DFT results

In experiments on unstrained BeTe (zincblende, F-43m), the hole mobility is 20 cm²/(V s) (298 K). B3 BeTe (+2% [111] uniaxial strain) was studied in PBEsol on HSE06 bands + spin-orbit coupling, where its electron mobility at 300 K (mean over directions) equals 399.6 cm²/(V s), its electron mobility at 300 K (along the stress) equals 454.9 cm²/(V s), its electron mobility at 300 K (across the stress, on average) equals 372.0 cm²/(V s), its hole mobility at 300 K (mean over directions) equals 885.8 cm²/(V s), its hole mobility at 300 K (along the stress) equals 368.0 cm²/(V s) and its hole mobility at 300 K (across the stress, on average) equals 1145 cm²/(V s). As measured, CdSe (zincblende, F-43m) at ambient pressure has a hole mobility of 10 cm²/(V s) (intrinsic). As measured, CdSe (β, F-43m) at ambient pressure has an electron mobility of 500 cm²/(V s) (single crystal, 300 K, largest measured, nearly pure). Within PBEsol on HSE06 bands + spin-orbit coupling, zinc-blende CdSe (space group F4̄3m, no. 216) (under an applied pressure of 2 GPa) is found to have an electron mobility at 300 K (mean over directions) of 770.5 cm²/(V s) and a hole mobility at 300 K (mean over directions) of 56.58 cm²/(V s). delta-HAlO₂ (space group Pmn2₁, no. 31) (ε_biax = +1.5% in the (001) plane) was studied in PBEsol on HSE06 bands + spin-orbit coupling, where its electron mobility at 300 K (mean over directions) equals 216.5 cm²/(V s), its electron mobility at 300 K (in the strained plane, on average) equals 228.4 cm²/(V s) and its electron mobility at 300 K (normal to the strained plane) equals 192.5 cm²/(V s). Experiment gives ZnSe (F-43m) an electron mobility of 0.053 m²/(V s), or 530 cm²/(V s) (300 K) and a hole mobility of 28 cm²/(V s) (298 K). Within PBEsol on HSE06 bands + spin-orbit coupling, zinc-blende ZnSe (space group F-43m) is found to have an electron mobility at 300 K (mean over directions) of 800.8 cm²/(V s) and a hole mobility at 300 K (mean over directions) of 77.47 cm²/(V s). alpha-MgH₂ (space group P4₂/mnm, no. 136) (under an applied pressure of 2.5 GPa) was studied in PBEsol on HSE06 bands + spin-orbit coupling, where its electron mobility at 300 K (mean over directions) equals 149.1 cm²/(V s), its electron mobility at 300 K (in the basal plane) equals 144.8 cm²/(V s) and its electron mobility at 300 K (along c) equals 157.6 cm²/(V s). ordered Sn₀.₅Ge₀.₅O₂ (space group I4̄m2, no. 119) (ε_biax = -1.5% in the (100) plane) was studied in PBEsol on HSE06 bands + spin-orbit coupling, where its electron mobility at 300 K (mean over directions) equals 209.3 cm²/(V s), its electron mobility at 300 K (in the strained plane, on average) equals 218.2 cm²/(V s) and its electron mobility at 300 K (normal to the strained plane) equals 191.3 cm²/(V s). Experimentally, GaN (F-43m) has an electron mobility of 760 cm²/(V s) (β, 300 K) and a hole mobility of 350 cm²/(V s) (zincblende, 300 K, p-type, acceptor concentration 1e13 cm-3). Within PBEsol on HSE06 bands + spin-orbit coupling, beta-GaN is found to have an electron mobility at 300 K (mean over directions) of 1855 cm²/(V s) and a hole mobility at 300 K (mean over directions) of 87.45 cm²/(V s). ordered ZnS₀.₅Te₀.₅ (space group P4̄m2, no. 115) (ε_biax = +1.5% in the (001) plane) was studied in PBEsol on HSE06 bands + spin-orbit coupling, where its electron mobility at 300 K (mean over directions) equals 518.9 cm²/(V s), its electron mobility at 300 K (in the strained plane, on average) equals 497.0 cm²/(V s), its electron mobility at 300 K (normal to the strained plane) equals 562.7 cm²/(V s), its hole mobility at 300 K (mean over directions) equals 155.9 cm²/(V s), its hole mobility at 300 K (in the strained plane, on average) equals 189.1 cm²/(V s) and its hole mobility at 300 K (normal to the strained plane) equals 89.70 cm²/(V s). Experiment gives AgInO2 (delafossite, R-3m) an electron mobility of 1.4 cm²/(V s) (film, 3.3e+20 carriers per cm³, 298 K, Hall mobility, Sn-doped, degenerate n-type). delafossite AgInO₂ (space group R3̄m, no. 166) (ε_biax = +1% in the (0001) plane) was studied in PBEsol on HSE06 bands + spin-orbit coupling, where its electron mobility at 300 K (mean over directions) equals 329.7 cm²/(V s), its electron mobility at 300 K (in the strained plane, on average) equals 298.4 cm²/(V s), its electron mobility at 300 K (normal to the strained plane) equals 392.2 cm²/(V s), its hole mobility at 300 K (mean over directions) equals 14.56 cm²/(V s), its hole mobility at 300 K (in the strained plane, on average) equals 16.05 cm²/(V s) and its hole mobility at 300 K (normal to the strained plane) equals 11.57 cm²/(V s). rock-salt SrS (space group Fm-3m) was studied in PBEsol on HSE06 bands + spin-orbit coupling, where its electron mobility at 300 K (mean over directions) equals 55.70 cm²/(V s). When unstrained SiC (4H, P63mc) is measured, the electron mobility is 950 cm²/(V s) (300 K, drift mobility). When unstrained SiC (phase not stated) is measured, the hole mobility is 115 cm²/(V s). SiC (space group P-6m2) (-1.5% biaxial strain in the (0001) plane) was studied in PBEsol on HSE06 bands + spin-orbit coupling, where its electron mobility at 300 K (mean over directions) equals 179.3 cm²/(V s), its electron mobility at 300 K (in the strained plane, on average) equals 234.4 cm²/(V s), its electron mobility at 300 K (normal to the strained plane) equals 69.17 cm²/(V s), its hole mobility at 300 K (mean over directions) equals 54.45 cm²/(V s), its hole mobility at 300 K (in the strained plane, on average) equals 67.93 cm²/(V s) and its hole mobility at 300 K (normal to the strained plane) equals 27.49 cm²/(V s). rock-salt BaTe (space group Fm-3m) (at 3 GPa) was studied in PBEsol on HSE06 bands + spin-orbit coupling, where its electron mobility at 300 K (mean over directions) equals 75.91 cm²/(V s) and its hole mobility at 300 K (mean over directions) equals 56.58 cm²/(V s). Within PBEsol on HSE06 bands + spin-orbit coupling, OsAl2 (space group I4/mmm) (-1% biaxial strain in the (110) plane) is found to have an electron mobility at 300 K (mean over directions) of 116.0 cm²/(V s), an electron mobility at 300 K (in the strained plane, on average) of 120.7 cm²/(V s) and an electron mobility at 300 K (normal to the strained plane) of 106.7 cm²/(V s). Within PBEsol on HSE06 bands + spin-orbit coupling, rutile GeO2 (space group P42/mnm) (+1.5% biaxial strain in the (001) plane) is found to have an electron mobility at 300 K (mean over directions) of 348.4 cm²/(V s), an electron mobility at 300 K (in the strained plane, on average) of 309.8 cm²/(V s) and an electron mobility at 300 K (normal to the strained plane) of 425.8 cm²/(V s). Experimentally, unstrained GaSb (F-43m) has an electron mobility of 3000 cm²/(V s) (300 K, handbook's upper value for pure samples). Experimentally, unstrained GaSb (zincblende, F-43m) has a hole mobility of 1000 cm²/(V s) (300 K). Within PBEsol on HSE06 bands + spin-orbit coupling, GaSb (+0.75% [111] uniaxial strain) is found to have an electron mobility at 300 K (mean over directions) of 35300 cm²/(V s), an electron mobility at 300 K (along the stress) of 34800 cm²/(V s), an electron mobility at 300 K (across the stress, on average) of 35550 cm²/(V s), a hole mobility at 300 K (mean over directions) of 1401 cm²/(V s), a hole mobility at 300 K (along the stress) of 614.8 cm²/(V s) and a hole mobility at 300 K (across the stress, on average) of 1794 cm²/(V s). Within PBEsol on HSE06 bands + spin-orbit coupling, TiSi₃C₄ (space group P4̄m2, no. 115) (ε_biax = -1% in the (001) plane) is found to have an electron mobility at 300 K (mean over directions) of 75.84 cm²/(V s), an electron mobility at 300 K (in the strained plane, on average) of 78.25 cm²/(V s), a hole mobility at 300 K (mean over directions) of 281.8 cm²/(V s), a hole mobility at 300 K (in the strained plane, on average) of 249.1 cm²/(V s) and a hole mobility at 300 K (normal to the strained plane) of 347.0 cm²/(V s). rock-salt SrSe (+2.25% [001]/[110] shear strain) was studied in PBEsol on HSE06 bands + spin-orbit coupling, where its electron mobility at 300 K (mean over directions) equals 53.74 cm²/(V s). Measurements on InP (F-43m) find an electron mobility of 4600 cm²/(V s) (cubic, -43m, 300 K, undoped) and a hole mobility of 150 cm²/(V s) (295 K). Within PBEsol on HSE06 bands + spin-orbit coupling, InP is found to have an electron mobility at 300 K (mean over directions) of 3654 cm²/(V s) and a hole mobility at 300 K (mean over directions) of 168.1 cm²/(V s). Within PBEsol on HSE06 bands + spin-orbit coupling, Li₂ZrN₂ (space group P3̄m1, no. 164) (ε_biax = -1.6% in the (0001) plane) is found to have an electron mobility at 300 K (mean over directions) of 56.44 cm²/(V s), an electron mobility at 300 K (in the strained plane, on average) of 73.77 cm²/(V s), a hole mobility at 300 K (mean over directions) of 82.33 cm²/(V s), a hole mobility at 300 K (in the strained plane, on average) of 109.7 cm²/(V s) and a hole mobility at 300 K (normal to the strained plane) of 27.59 cm²/(V s). NiAs-type MgSe (space group P6₃/mmc, no. 194) was studied in PBEsol on HSE06 bands + spin-orbit coupling, where its electron mobility at 300 K (mean over directions) equals 123.3 cm²/(V s), its electron mobility at 300 K (in the basal plane) equals 113.5 cm²/(V s), its electron mobility at 300 K (along c) equals 142.9 cm²/(V s), its hole mobility at 300 K (mean over directions) equals 21.30 cm²/(V s), its hole mobility at 300 K (in the basal plane) equals 26.58 cm²/(V s) and its hole mobility at 300 K (along c) equals 10.72 cm²/(V s). When GaP (F-43m) is measured, the electron mobility is 150 cm²/(V s) (298 K) and the hole mobility is 150 cm²/(V s) (zincblende, 300 K). Within PBEsol on HSE06 bands + spin-orbit coupling, GaP is found to have an electron mobility at 300 K (mean over directions) of 281.6 cm²/(V s) and a hole mobility at 300 K (mean over directions) of 237.4 cm²/(V s). ordered Sc₀.₅In₀.₅N (space group R3m, no. 160) (ε_biax = +1.6% in the (0001) plane) was studied in PBEsol on HSE06 bands + spin-orbit coupling, where its electron mobility at 300 K (mean over directions) equals 850.8 cm²/(V s), its electron mobility at 300 K (in the strained plane, on average) equals 955.7 cm²/(V s), its electron mobility at 300 K (normal to the strained plane) equals 641.1 cm²/(V s), its hole mobility at 300 K (mean over directions) equals 23.54 cm²/(V s), its hole mobility at 300 K (in the strained plane, on average) equals 32.95 cm²/(V s) and its hole mobility at 300 K (normal to the strained plane) equals 4.722 cm²/(V s). Within PBEsol on HSE06 bands + spin-orbit coupling, ordered Mg₀.₇₅Zn₀.₂₅O (space group Pm3̄m, no. 221) (ε_biax = -3% in the (001) plane) is found to have an electron mobility at 300 K (mean over directions) of 234.2 cm²/(V s), an electron mobility at 300 K (in the strained plane, on average) of 244.8 cm²/(V s) and an electron mobility at 300 K (normal to the strained plane) of 212.9 cm²/(V s). Within PBEsol on HSE06 bands + spin-orbit coupling, ordered Ge₀.₅Si₀.₅O₂ (space group Cmmm, no. 65) is found to have an electron mobility at 300 K (mean over directions) of 323.6 cm²/(V s). Measurements on GaAs (F-43m) find an electron mobility of 8800 cm²/(V s) (sphalerite, 298 K) and a hole mobility of 400 cm²/(V s) (bulk). Within PBEsol on HSE06 bands + spin-orbit coupling, GaAs is found to have an electron mobility at 300 K (mean over directions) of 9113 cm²/(V s) and a hole mobility at 300 K (mean over directions) of 402.3 cm²/(V s). Within PBEsol on HSE06 bands + spin-orbit coupling, rock-salt BaS (space group Fm3̄m, no. 225) (ε_biax = -1% in the (001) plane) is found to have an electron mobility at 300 K (mean over directions) of 43.28 cm²/(V s), an electron mobility at 300 K (in the strained plane, on average) of 43.39 cm²/(V s) and an electron mobility at 300 K (normal to the strained plane) of 43.07 cm²/(V s). cubic Li₂S (+3% [110]/[001] shear strain) was studied in PBEsol on HSE06 bands + spin-orbit coupling, where its electron mobility at 300 K (mean over directions) equals 127.0 cm²/(V s). Within PBEsol on HSE06 bands + spin-orbit coupling, cooperite (PtS) is found to have an electron mobility at 300 K (mean over directions) of 385.9 cm²/(V s), an electron mobility at 300 K (in the basal plane) of 262.7 cm²/(V s), an electron mobility at 300 K (along c) of 632.3 cm²/(V s), an electron mobility at 300 K (along the stress) of 632.3 cm²/(V s) and an electron mobility at 300 K (across the stress, on average) of 262.7 cm²/(V s). MgZnO2 (space group P-6m2) was studied in PBEsol on HSE06 bands + spin-orbit coupling, where its electron mobility at 300 K (mean over directions) equals 218.5 cm²/(V s), its electron mobility at 300 K (in the basal plane) equals 229.3 cm²/(V s), its electron mobility at 300 K (along c) equals 196.9 cm²/(V s), its electron mobility at 300 K (along the stress) equals 229.3 cm²/(V s) and its electron mobility at 300 K (across the stress, on average) equals 213.1 cm²/(V s). Experiment gives unstrained Mg2Si (antifluorite, Fm-3m) an electron mobility of 400 cm²/(V s) and a hole mobility of 70 cm²/(V s) (298 K). β-Mg₂Si (-1.6% [111] uniaxial strain) was studied in PBEsol on HSE06 bands + spin-orbit coupling, where its electron mobility at 300 K (mean over directions) equals 504.2 cm²/(V s), its electron mobility at 300 K (along the stress) equals 332.8 cm²/(V s), its electron mobility at 300 K (across the stress, on average) equals 589.9 cm²/(V s), its hole mobility at 300 K (mean over directions) equals 224.3 cm²/(V s), its hole mobility at 300 K (along the stress) equals 481.2 cm²/(V s) and its hole mobility at 300 K (across the stress, on average) equals 95.81 cm²/(V s). Within PBEsol on HSE06 bands + spin-orbit coupling, GaScN2 (space group R3m) is found to have an electron mobility at 300 K (mean over directions) of 807.7 cm²/(V s), an electron mobility at 300 K (in the basal plane) of 890.9 cm²/(V s), an electron mobility at 300 K (along c) of 641.2 cm²/(V s), a hole mobility at 300 K (mean over directions) of 32.02 cm²/(V s), a hole mobility at 300 K (in the basal plane) of 42.31 cm²/(V s) and a hole mobility at 300 K (along c) of 11.45 cm²/(V s). In experiments on ZnO (wurtzite, P63mc) at ambient pressure, the electron mobility is 200 cm²/(V s) (bulk). zinc-blende ZnO (under an applied pressure of 12 GPa) was studied in PBEsol on HSE06 bands + spin-orbit coupling, where its electron mobility at 300 K (mean over directions) equals 208.6 cm²/(V s).